Simulation summary

Formula; Symmetry; Case; Method; Remark; Result; experiment
1T-titanium ditelluride (0001); P-3m1; -; r2SCAN+rVV10; -; work function 5.03 eV; TiTe2 (1T-CdI2 type, P-3m1): work function 5.5 eV ((001) face, very-low-energy electron diffraction)
cadmium phosphorus triselenide; R-3; -; r2SCAN+rVV10; -; magnetic moment per atom 0.00 μB per atom; -
CsCl-type CaPd (221); Pm-3m; -; r2SCAN+rVV10; -; E_surf 1.04 J m-2; -
KHgBr3; C2/c; -; r2SCAN+rVV10; -; formation enthalpy -1.09 eV/atom; KHgBr3 (phase not stated): formation enthalpy -550.2 kJ/mol
Tl3SiTe3 (01-1); P-1; -; r2SCAN+rVV10; -; E_surf 0.25 J m-2; -
PbLa2O2; I4/mmm; -; r²SCAN; -; "crystal density 7.06 g cm⁻³; energy above the lowest-energy combination of other phases -48 meV per atom; cohesive energy per atom 6.03 eV/atom; density of states at the Fermi level 0.29 per eV per atom"; -
Pr12Si5Se28; P1; -; r2SCAN+rVV10; 4f moments left out; magnetic moment per atom 0.00 μB per atom; -
K3AuGe4; Pmmn; -; HSE; -; calculated minimum direct energy gap 1.33 eV; -
Zn2Ni(BC4N4)3(CN)4; P3m1; -; r2SCAN+rVV10; -; mean atomic volume 15.7 Å³ per atom; -
Ca6Bi3O2; I4/mmm; -; r2SCAN+rVV10; -; formation enthalpy -1.80 eV/atom; -
L21 Pd2TiIn; -; -; r²SCAN; -; formation enthalpy -0.62 eV/atom; -
CrSb2S4Br; C2/m; -; r²SCAN; -; "largest atom-resolved magnetic moment 2.78 Bohr magnetons; magnetisation μ_0M 0.00 T; magnetic energy difference ΔE = E_other − E_FM (lowest-energy other order) -2 meV per magnetic atom"; -
CsSn4S8; R-3m; -; r2SCAN+rVV10; -; "modulus of rigidity 11 GPa; Young's modulus E 28 GPa"; -
palmierite-type strontium orthovanadate; -; -; r²SCAN; -; bulk modulus B_0 91 GPa; -
Ti4In2ON; P-3m1; (10-10) surface; RPBE; -; "E_ads(H) from RPBE -0.28 eV; adsorption energy of OH calculated with the RPBE functional -1.14 eV; E_ads(H) − E_ads(OH) (RPBE) 0.86 eV"; -
Gd3InSi (201); Cmmm; -; r²SCAN; -; work function 3.49 eV; -
KNa3Ga4Te6; C2/m; -; HSE; -; "calculated minimum direct energy gap 1.80 eV; calculated band gap in the presence of spin-orbit coupling 1.69 eV"; -
Sr2La2O5 (110); Cmce; -; r²SCAN; with the H2O split; H2O adsorption energy -2.39 eV; -
ordered HgSe0.25S0.75 (110); Pmn21; -; r2SCAN+rVV10; -; ionization energy 5.66 eV; -
Ti11RhB24 (10-11); R-3m; -; r²SCAN; -; E_surf 2.88 J m-2; -
Sr2CaP4; Fdd2; -; r²SCAN; -; "crystal density 3.22 g cm⁻³; energy above the lowest-energy combination of other phases 15 meV per atom; cohesive energy per atom 3.89 eV/atom"; -
sodium niobate (phase Q); -; -; HSE; -; "calculated minimum direct energy gap 3.84 eV; calculated band gap in the presence of spin-orbit coupling 3.84 eV"; optical gap 3.52 eV (orthorhombic, powder, diffuse reflectance Tauc plot)
Y2SiTe (001); I41/amd; -; r²SCAN; -; E_surf 0.69 J m-2; -
Ca4Bi2O; I4/mmm; point defect P_i; the study of a defect (r2SCAN+rVV10, against HSE06's band edges); -; "formation energy of the defect with the Fermi level at mid-gap, under growth conditions that favour it 1.70 eV; energy to form the interstitial from its elemental reservoir at a mid-gap Fermi level 1.03 eV"; -